Simulation summary

NaInS2 [P-3m1] / r2SCAN / highest zone-center phonon frequency of the computed cell: 291.4 cm⁻¹
Zn4AsPN6 [Cm], +2% isotropic strain within the (010) plane / PBEsol / total energy per atom referenced to zero strain: 9.291 meV/atom / mean in-plane stress σ_∥ (positive = tensile): 6.723 GPa
NbMg4S5 [I4/m] / MACE-MPA-0 (machine-learned potential) / E_f: -1.12 eV atom⁻¹
In5PSb4 [R3m] / PET-OMAD-S (machine-learned potential) / lowest zone-centre optic mode frequency (negative when imaginary): 26.49 cm⁻¹ / average lattice thermal conductivity at 300 K: 7.269 W/(m·K) / lattice thermal conductivity perpendicular to the c axis at 300 K: 7.779 W/(m·K) / κ_l,avg (300 K, no isotope scattering): 7.294 W/(m·K)
Ti3Zn2Ga [P4/mmm], -1.5% biaxial strain in the (001) plane / r²SCAN+SOC / volume: 15.1 Å3/atom
GaV2C [R-3m] / HSE06 / computed band gap E_g: 0.00 eV
AgScSe2 [P-421m] / PBEsol / E_f: -1.09 eV atom⁻¹
chalcopyrite MgGeP2, -1% isotropic strain within the (100) plane / HISS+SOC / computed direct band gap: 2.278 eV / total energy per atom referenced to zero strain: 1.588 meV/atom / mean in-plane stress σ_∥ (positive = tensile): -1.186 GPa; vs measured: unstrained MgGeP2 (sphalerite, F-43m): band gap 2.0 eV
Zn4S3Te [P3m1] / HLE16 / m_e*: 0.26 m_0
Cs2MoOBr5 [I4mm] / HSE06 / lowest zone-centre optic mode frequency (negative when imaginary): 11.58 cm⁻¹
NbW2HfSi4 [Pm] / PBEsol / E_f: -0.42 eV atom⁻¹
NiPtRu2 [Cmmm] / HSE03 / bulk modulus B_0: 298 GPa
Al4PAs3 [Amm2], at p = 4 GPa / r2SCAN / lowest zone-centre optic mode frequency (negative when imaginary): 74.02 cm⁻¹ / average lattice thermal conductivity at 300 K: 62.27 W/(m·K) / κ_l,avg (300 K, no isotope scattering): 62.27 W/(m·K)
ZrAuCu4 [F-43m] / r2SCAN / electron-phonon interaction constant lambda: 0.568 / electron MFP at 300 K: 3.472 nm
Al2ZrSr2BaO9 [P-3m1], +1% equibiaxial strain in (0001), other strain components zero / MS1 / electronic density of states near the Fermi level (within about 0.4 eV): 0.602 states/eV per atom
LaCN2Cl [P21/m] / r2SCAN / lowest zone-centre optic mode frequency (negative when imaginary): 75.28 cm⁻¹ / one-third of the trace of the high-frequency dielectric tensor: 4.411 / direction-averaged n(0): 2.100
PbSn2Si [I-42d] / optB88-vdW / volume: 34.0 Å3/atom
LiCu2PSe4 [I-42m] / r2SCAN (remark: doubtful) / hole effective mass (harmonic mean over directions): 0.407 m_0
Al2SiSe [I-42d] / PET-OMat-S (machine-learned potential) / E_f: -0.30 eV atom⁻¹
WCaBa2O6 [Fm-3m] / HSE06 / computed direct band gap: 4.365 eV; vs measured: WCaBa2O6 (I4/m): band gap 3.6 eV (powder, diffuse reflectance)
LuSb2O4Cl [P4/mmm], +0.8% biaxial strain in the (100) plane / MS0 / total energy per atom referenced to zero strain: 0.396 meV/atom / mean in-plane stress σ_∥ (positive = tensile): 0.845 GPa
AlCoRu [Cmcm], +1.6% isotropic strain within the (001) plane / HSE06 / volume: 13.6 Å3/atom
Hg7Se6Te [R3m], at p = 2 GPa / HSE06 / computed band gap E_g: 0.00 eV
Ir2CoScB2 [Cccm], -2% isotropic strain within the (010) plane / HSE06 / volume: 11.6 Å3/atom